FeIn₂Se₃S (P2₁/c) by r²SCAN+rVV10 → net magnetic moment 0.00 μB/atom
HgGaTeSeI (Cm) by r²SCAN+rVV10 → energy above competing phases 41 meV/atom
Sr₃MnO₄ (Pmn2₁) by r2SCAN meta-GGA → calculated band gap 1.21 eV
CrTiMoO₆ (P4₂nm), double counting: following, kelvin: 600 by PBEsol+DMFT at 600 K → magnetic ions' share of the states at the poorer edge of the gap by DMFT, taken as 0 if there is no gap or a wide band sets it 66 %
Zn₁₁P₆S₂ (I-43m) by HSE06 hybrid DFT → calculated band gap 1.58 eV
Sr₃Co₂O₆ (Cmce) by r²SCANh → band gap by r2SCANh 2.13 eV, excess of the least direct gap over the band gap by r2SCANh 0.10 eV
ScW₂Ge (P-1) by r2SCAN meta-GGA → volume 17.5 Å³/atom
TiV₂O₆ (C2/m) by r²SCAN+U → calculated least direct gap 0.58 eV
K2ReCl2F4 (I4/mmm) by r2SCAN meta-GGA → volume 24.9 Å³/atom
Y₂Ti₂Si₃ (C2/c) by r2SCAN meta-GGA → volume 19.1 Å³/atom
In₂C (Pma2), spin-unpolarized by r2SCAN meta-GGA → formation energy 0.04 eV/atom
Hf₃BC₂ (Cmcm) by revTPSS → volume 12.6 Å³/atom
MoPt2-type CrNi₂ (Immm) by DFT (PBEsol) → bulk modulus 225 GPa
FeHgSn₂ (P-3m1) by r2SCAN meta-GGA → density 9.00 g/cm³, energy above competing phases 99 meV/atom, cohesive energy 2.81 eV/atom, states at Fermi level 0.37 per eV per atom
FeTiAsSe₂ (C2/m) by r²SCAN+rVV10 → largest atomic moment 2.77 μB, magnetisation 0.00 T, size of the spin polarisation at Fermi level 0.00 %, lead of parallel spins over the best other order -15 meV per magnetic atom
AgCuZr₂N₂S₂ (Pm) by r2SCAN meta-GGA → shear modulus 31 GPa, Young's modulus 85 GPa
Zn₂V₃O₈ (P4₃2₁2) by HSE06 hybrid DFT → calculated band gap 2.76 eV
Zn₃GeO₅ (P6₃/mmc) by r2SCAN meta-GGA → volume 10.1 Å³/atom
defect chalcopyrite ZnGa2S4 (I-4) by r2SCAN meta-GGA → formation energy -0.89 eV/atom
TiNbMn₄SnSb (P4/mmm) by r2SCAN meta-GGA → formation energy -0.17 eV/atom
rock-salt AlN by r2SCAN meta-GGA → electronic permittivity by r2SCAN 4.75; vs observed: AlN (P63mc): electronic permittivity = 4.6
AlRhTiO₅ (P2/c), spin-unpolarized by r²SCAN+U → volume 9.9 Å³/atom
TaCo₆Ni (P4/mmm) by r2SCAN meta-GGA → shear modulus 108 GPa, Young's modulus 280 GPa
VCu₃P₂ (P-4m2) by r²SCAN+rVV10 → formation energy -0.26 eV/atom
V₃BO (Cmcm) by DFT (PBEsol) → volume 9.7 Å³/atom
Zr₂W₃B₃ (Cmcm) by r2SCAN meta-GGA → density 12.14 g/cm³, energy above competing phases 79 meV/atom, cohesive energy 7.28 eV/atom, states at Fermi level 0.23 per eV per atom
CaCuGe2O6 (C2/c) by r²SCAN+U → net magnetic moment 0.00 μB/atom
Ac₂NiCrO₆ (C2/m) by r²SCAN+U → net magnetic moment 0.40 μB/atom
SbSiSe₄ (P-1) by r²SCAN+rVV10 → volume 29.1 Å³/atom
In₂S₃ (Fddd) by r²SCAN+rVV10 → volume 22.6 Å³/atom; vs observed: In2S3 (R-3c): volume = 21.83 Å³/atom (diffraction)
MnOF (Pmn2₁) by r²SCAN+U → volume 11.0 Å³/atom
Na₂HgGe (Cmcm) by r²SCAN+rVV10 → calculated band gap 0.00 eV